Simulation summary

Within MS0, cubic Kr (space group Fm-3m) (at a pressure of 4 GPa) (remark: doubtful) is found to have a mh* (harmonic average over directions) of 1.266 m_e.

rhombohedral Bi4O3Te3 (space group R3m) was studied in r2SCAN+D3(BJ), where its mh* (harmonic average over directions) equals 0.253 m_e.

monoclinic Al2Li2SiS6 (space group Cc) (keeping the Li2Ga2SiS6 lattice) was studied in DFT (PBEsol) (remark: doubtful), where its mh* (harmonic average over directions) equals 0.895 m_e.

Within DFT (PBEsol), TiRuAl2 (space group F-43m) (+2.25% biaxial strain in the (111) plane) (remark: doubtful: the gap is so narrow that the bands may be inverted) is found to have a mh* (harmonic average over directions) of 0.678 m_e.

tetragonal GaAgKBO4 (space group I-4) was studied in DFT (PBEsol) (remark: doubtful), where its mh* (harmonic average over directions) equals 1.775 m_e.

Within rVV10, triclinic C13H12N2O2 (space group P-1) (+2.4% isotropic strain within the (001) plane) (remark: doubtful) is found to have a mh* (harmonic average over directions) of 4.426 m_e.

tetragonal Ca2SrBaSb2O (space group I4mm) was studied in DFT (PBEsol), where its mh* (harmonic average over directions) equals 0.185 m_e.

Experiment gives WSe2 (monolayer, P63/mmc) a hole mass of 0.45 m_e (monolayer, temperature dependence of Shubnikov-de Haas oscillation amplitude). Within r2SCAN+rVV10, WSe2 (space group P-6m2) is found to have a mh* (harmonic average over directions) of 0.935 m_e.

MgHfTiO5 (space group Cmc21) (+0.8% biaxial strain in the (001) plane) was studied in DFT (PBEsol), where its mh* (harmonic average over directions) equals 1.026 m_e, its energy relative to the unstrained structure equals 1.552 meV/atom and its average in-plane stress (tensile positive) equals 2.812 GPa.

Within DFT (LDA), trigonal Y2Se3 (space group P-3m1) (shear strain of +2.25% between the [1-100] and [0001] directions) is found to have a mh* (harmonic average over directions) of 0.248 m_e, a median energy of optical transitions of 4.263 eV, an energy relative to the unstrained structure of 1.663 meV/atom and a τ of 0.945 GPa.

Within PBEsol+D3(BJ), monoclinic B2S2O9 (space group C2) (at a pressure of 1.5 GPa) (remark: doubtful) is found to have a mh* (harmonic average over directions) of 2.641 m_e.

Within vdW-DF, Ba2AuO2Br (space group R-3m) (remark: doubtful) is found to have a mh* (harmonic average over directions) of 4.211 m_e.

monoclinic CaSrBa2Li4P4 (space group C2/m) was studied in DFT (PBEsol), where its mh* (harmonic average over directions) equals 0.222 m_e.

trigonal BiSnTe3 (space group P-31m) was studied in r2SCAN+D3(BJ) (remark: doubtful: the gap is so narrow that the bands may be inverted), where its mh* (harmonic average over directions) equals 0.237 m_e.

Within TM, Zn3SSe2 (space group P3m1) is found to have a mh* (harmonic average over directions) of 0.372 m_e.

triclinic Ga2Cu2SSe3 (space group P1) was studied in DFT (r2SCAN), where its mh* (harmonic average over directions) equals 0.278 m_e.

Within HSE06+D3(BJ), orthorhombic CH4N2S (space group P2_12_12) (remark: doubtful) is found to have a mh* (harmonic average over directions) of 1.799 m_e.

orthorhombic Ti2ZrBa3O9 (space group Cmmm) (at a pressure of 6 GPa) was studied in DFT (r2SCAN) (remark: doubtful), where its mh* (harmonic average over directions) equals 1.389 m_e.

Within AM05, AgMnZnAsTe4 (space group I-4) is found to have a mh* (harmonic average over directions) of 0.598 m_e and a maximum local spin moment of 4.128 μ_B.

Within DFT (PBEsol), monoclinic MoBa3O6 (space group C2/m) (shear strain of +6.75% between the [100] and [010] directions) is found to have a mh* (harmonic average over directions) of 1.836 m_e, an energy relative to the unstrained structure of 2.305 meV/atom and a τ of 0.840 GPa.

α-MoNiO4 ((100) plane strained biaxially by +2.4%, remaining dimensions unchanged) was studied in r2SCAN+rVV10 (remark: doubtful), where its mh* (harmonic average over directions) equals 4.232 m_e.

Within DFT (LDA), hexagonal Te2Se (space group P6_3mc) (+3% [0001] uniaxial strain) (remark: doubtful) is found to have a mh* (harmonic average over directions) of 0.365 m_e.

Within rVV10, monoclinic C14H12F4I2N2 (space group P2_1/c) (remark: doubtful: two programs disagree under rVV10) is found to have a mh* (harmonic average over directions) of 3.173 m_e.

Within DFT (LDA), orthorhombic C3H20N4O10 (space group Fmm2) is found to have a mh* (harmonic average over directions) of 5.086 m_e.

NaAg3HfTe4 (space group P-43m) (+2.4% uniaxial strain along [001], other dimensions held) was studied in DFT (LDA), where its mh* (harmonic average over directions) equals 0.541 m_e.

Within v2-sregTM, SrSnTi2O6 (space group R3) is found to have a mh* (harmonic average over directions) of 1.015 m_e.

Within hybrid DFT (HSE06), monoclinic V2OH2F2 (space group C2/c) (shear strain of +2.4% between the [010] and [001] directions) (remark: doubtful) is found to have a mh* (harmonic average over directions) of 4.380 m_e.

Within DFT (PBEsol), orthorhombic AlZn2NS2 (space group Cmc2_1) is found to have a mh* (harmonic average over directions) of 0.539 m_e, a Hill shear modulus of 48.23 GPa, an E_VRH of 125.7 GPa, a polycrystalline Poisson's ratio ν (Hill average) of 0.303 and a polycrystalline longitudinal elastic wave velocity vl of 6.464 km/s.

Within SCAN, rhombohedral Ga6PAs5 (space group R3) is found to have a mh* (harmonic average over directions) of 0.145 m_e.

Within N12, tetragonal MnK2Cl4Br2 (space group I4/mmm) (+2.4% [001] uniaxial strain) (remark: doubtful) is found to have a mh* (harmonic average over directions) of 1.533 m_e.

triclinic BiSb3P4Te4 (space group P1) was studied in vdW-DF2 (remark: doubtful: it relaxed to a cell whose proportions differ from the given one's by over 8%), where its mh* (harmonic average over directions) equals 0.668 m_e, its Hill shear modulus equals 5.76 GPa, its E_VRH equals 15.24 GPa and its polycrystalline Poisson's ratio ν (Hill average) equals 0.322.

monoclinic BiAcK2Se4 (space group P2/m) was studied in DFT (PBEsol) (remark: doubtful), where its mh* (harmonic average over directions) equals 0.929 m_e.